Calculated properties

* ZrSi [P63/mmc, #194], +1.6% equibiaxial strain in (0001): PBEsol atomic volume 20.4 A^3/atom [lab value: unstrained ZrSi (Cmcm): volume 17.49 Å³/atom (diffraction)]
* rutile GeO2: MACE-MPA-0+D3(BJ) (machine-learned potential) atomic volume 9.6 A^3/atom [lab value: volume 9.21 Å³/atom (diffraction)]